Simulation summary

| Crystal | Space group | Case | Theory | Remark | Result | measured |
|---|---|---|---|---|---|---|
| CdMg$_{3}$O$_{6}$Zn$_{2}$ | Pm | - | DFT (PBE) | doubtful | orientationally averaged effective hole mass (harmonic average) 0.766 m0 | - |
| SnSi3C4 | P-43m | +1.6% uniaxial strain along [111] | DFT-LDA | - | orientationally averaged effective hole mass (harmonic average) 0.618 m0; strain energy per atom 3.962 meV atom⁻¹; axial stress under uniaxial loading (tensile positive) 6.981 GPa | - |
| Ge$_{2}$O$_{6}$Ti | C2 | (010) biaxial strain, ε$_{∥}$ = -3%, ε$_{⊥}$ = 0 | DFT (PBE) | doubtful | orientationally averaged effective hole mass (harmonic average) 4.260 m0 | - |
| 3R-MoSe$_{2}$ | R3m | (0001) in-plane biaxial strain of +1.5% | DFT-LDA | - | orientationally averaged effective hole mass (harmonic average) 0.790 m0; strain energy per atom 5.872 meV atom⁻¹; mean in-plane stress σ$_{∥}$ (positive = tensile) 3.285 GPa | MoSe2 (P63/mmc): hole mass 0.6 m_e (monolayer, 80 K, micro-ARPES) |
| GeSeSnTe | R3m | - | DFT-LDA | doubtful: the gap is so narrow that the bands may be inverted | orientationally averaged effective hole mass (harmonic average) 0.179 m0 | - |
| GeSiO4 | P21 | - | DFT (PBEsol) | doubtful | orientationally averaged effective hole mass (harmonic average) 2.748 m0 | - |
| Li$_{3}$PS$_{4}$ | I-42m | uniaxial strain ε = +2% along [110] | r2SCAN meta-GGA | doubtful | orientationally averaged effective hole mass (harmonic average) 1.315 m0 | - |
| B$_{2}$NP | R3m | - | r2SCAN meta-GGA | - | orientationally averaged effective hole mass (harmonic average) 0.283 m0 | - |
| Na2H2OSe | Pm | - | DFT (PBE) | doubtful | orientationally averaged effective hole mass (harmonic average) 0.953 m0 | - |
| InGa3AlN5 | Cm | +3% uniaxial strain along [100], other dimensions held | DFT (PBE) | doubtful | orientationally averaged effective hole mass (harmonic average) 0.350 m0 | - |
| Br$_{3}$Cl$_{3}$Cs$_{2}$Pb$_{2}$ | P-4m2 | pressure: 1 GPa | PBE+D3(BJ) | - | orientationally averaged effective hole mass (harmonic average) 0.143 m0 | - |
| B$_{2}$MgO$_{6}$Ti | R-3 | - | DFT (PBE) | doubtful | orientationally averaged effective hole mass (harmonic average) 1.870 m0 | - |
| Lu$_{2}$O$_{7}$Si$_{2}$ | Fd-3m | uniaxial strain ε = -0.5% along [110] | r2SCAN meta-GGA | doubtful | orientationally averaged effective hole mass (harmonic average) 1.347 m0 | - |
| stannite CdCu$_{2}$SiTe$_{4}$ | I-42m | - | DFT (PBEsol) | - | orientationally averaged effective hole mass (harmonic average) 0.121 m0 | - |
| InAlO3 | R3 | +0.75% biaxial strain in the (0001) plane | GLLB-SC | doubtful | orientationally averaged effective hole mass (harmonic average) 2.777 m0 | - |
| PbSSeSn | Amm2 | - | rev-vdW-DF2 | - | orientationally averaged effective hole mass (harmonic average) 0.143 m0 | - |
| K$_{2}$NbO$_{6}$Ta | P4/mmm | pressure: 10 GPa | DFT (PBE) | doubtful | orientationally averaged effective hole mass (harmonic average) 1.476 m0 | - |
| Ge$_{3}$N$_{8}$Si$_{2}$Sn | Pm | - | r2SCAN meta-GGA | doubtful | orientationally averaged effective hole mass (harmonic average) 4.591 m0 | - |
| O$_{2}$Si | C2 | uniaxial strain ε = -2% along [010] | optB88-vdW | doubtful | orientationally averaged effective hole mass (harmonic average) 4.763 m0 | - |
| α-cristobalite-like CO2 | P41212 | - | DFT-LDA | - | orientationally averaged effective hole mass (harmonic average) 1.403 m0 | - |
| vacancy-ordered double perovskite Cl$_{6}$Cs$_{2}$Pd | Fm-3m | - | revPBE | doubtful | orientationally averaged effective hole mass (harmonic average) 2.614 m0 | - |
| SnSi4C5 | I-4 | - | DFT-LDA | - | orientationally averaged effective hole mass (harmonic average) 0.503 m0 | - |
| GaN$_{3}$Sc$_{2}$ | P-3m1 | (0001) in-plane biaxial strain of +2.4% | DFT (PBEsol) | - | orientationally averaged effective hole mass (harmonic average) 0.623 m0; strain energy per atom 18.22 meV atom⁻¹; mean in-plane stress σ$_{∥}$ (positive = tensile) 11.08 GPa | - |
| SnGe3O8 | C2/m | +0.5% uniaxial strain along [001] | DFT (PBEsol) | - | orientationally averaged effective hole mass (harmonic average) 1.319 m0 | - |
| AlGaO$_{3}$ | R3c | uniaxial strain ε = +1% along [0001] | DFT-LDA | - | orientationally averaged effective hole mass (harmonic average) 1.427 m0; strain energy per atom 0.899 meV atom⁻¹; axial stress under uniaxial loading (tensile positive) 3.553 GPa | - |
| ZnMgFeH6 | F-43m | - | WC | doubtful | orientationally averaged effective hole mass (harmonic average) 7.946 m0 | - |
| MgO$_{3}$Si ilmenite | - | - | r2SCAN meta-GGA | doubtful | orientationally averaged effective hole mass (harmonic average) 2.259 m0 | - |
| Mo4Se3S5 | Cm | -2.4% biaxial strain in the (100) plane | DFT-LDA | - | orientationally averaged effective hole mass (harmonic average) 1.005 m0 | - |
| GeO2 | C2221 | +2% biaxial strain in the (001) plane | r2SCAN meta-GGA | doubtful | orientationally averaged effective hole mass (harmonic average) 4.118 m0 | - |
| O$_{5}$TaV | Pm | - | r2SCAN meta-GGA | - | orientationally averaged effective hole mass (harmonic average) 2.009 m0 | - |
| Se | P3121 | - | DFT (PBE) | doubtful: it relaxed to a cell whose proportions differ from the given one's by over 8% | orientationally averaged effective hole mass (harmonic average) 0.461 m0; G$_{VRH}$ 6.53 GPa; Young's modulus (Voigt–Reuss–Hill average) 15.96 GPa; stiffness matrix element C11 7.76 GPa; stiffness matrix element C12 2.54 GPa | hole mass 1.4 m_e (trigonal, density-of-states), shear modulus 9 GPa, Young's modulus 24 GPa, C11 19.8 GPa (single crystal), C12 7.1 GPa (hexagonal, single crystal, 300 K) |
| ordered Na$_{1.5}$Li$_{1.5}$As | P3m1 | - | r2SCAN meta-GGA | - | orientationally averaged effective hole mass (harmonic average) 0.448 m0 | - |